Experimentally, Fe3 Pd1 (Pm-3m) has a volume of 13.91 Å³/atom (diffraction). When rhombohedral Fe3 Pd1 (R-3m, #166) is calculated with GGA-PBEsol, the volume is 12.4 Å³/atom. Experiment gives SiO2 (P3121) a volume of 12.58 Å³/atom (298 K, diffraction). When low quartz (silicon(IV) oxide) is calculated with LDA, the volume is 11.5 Å³/atom. When B3N2As (P63/mmc) is calculated with rVV10, the elastic constant C44 is 3.37 GPa and the Poisson's ratio (Hill average) is 0.344. We ran GGA-PBEsol on tetragonal Mg1 O5 Zn4 (I-4m2, #119) (at 7.5 gigapascals) and found that its mean electron effective mass is 0.19 m_e.